Calculated properties

Ge2Pb3ZnO6 (No. 99) by r2SCAN+rVV10 → computed minimum direct band gap 1.338 eV
barium selenide (BaSe) (No. 186) by GLLB-SC → computed minimum direct band gap 4.752 eV [expt.: BaSe (NaCl structure, Fm-3m): smallest direct gap = 3.66 eV (2 K, at X)]
C20H16Br2 (No. 2), -0.8% biaxial strain in the (001) plane by DSH → computed minimum direct band gap 5.729 eV
AlSiSbN4 (No. 146) by r²SCAN → computed minimum direct band gap 2.349 eV
HfZrTi2O8 (No. 8) by HSE → computed minimum direct band gap 4.544 eV
Zn2SeS (No. 26) by HSE → computed minimum direct band gap 2.783 eV, direction-averaged hole mass mh (harmonic mean) 0.460 mₑ, median optical transition energy 7.162 eV
MgPbSnTe3 (No. 156), +1.5% uniaxial strain along [0001] by r2SCANh → computed minimum direct band gap 1.167 eV
Ga4AlInN6 (No. 65), +1.6% uniaxial strain along [001], other dimensions held by GLLB-SC → computed minimum direct band gap 2.275 eV
tungsten trioxide (WO3) (No. 60) by HSEsol → computed minimum direct band gap 2.705 eV [expt.: WO3 (P21/c): smallest direct gap = 3.5 eV (direct optical gap, photoelectrochemical)]
TiSSe4O12 (No. 2) by GGA-PBEsol → computed minimum direct band gap 1.618 eV
Pb2Cd6S7Se (No. 156) by HSE → computed minimum direct band gap 1.871 eV, median optical transition energy 5.908 eV
Rb4CsI5 (Immm) by HSE → computed minimum direct band gap 4.923 eV
copper indium telluride (CuInTe2) (No. 31), +3% biaxial strain in the (001) plane, other dimensions held by HISS → computed minimum direct band gap 0.690 eV, strain energy per atom 15.70 meV/atom, average in-plane normal stress (+ tensile, − compressive) 2.546 GPa [expt.: unstrained CuInTe2 (I-42d): band gap = 0.95 eV]
C10H6Ga2F4N4 (C2/m), -1.5% uniaxial strain along [001] by HISS → computed minimum direct band gap 5.388 eV
K2PbCd2Te4 (No. 12) by HSE → computed minimum direct band gap 2.043 eV
SrLa2SnO6 (No. 146), +1% biaxial strain in the (0001) plane by r²SCAN → computed minimum direct band gap 4.352 eV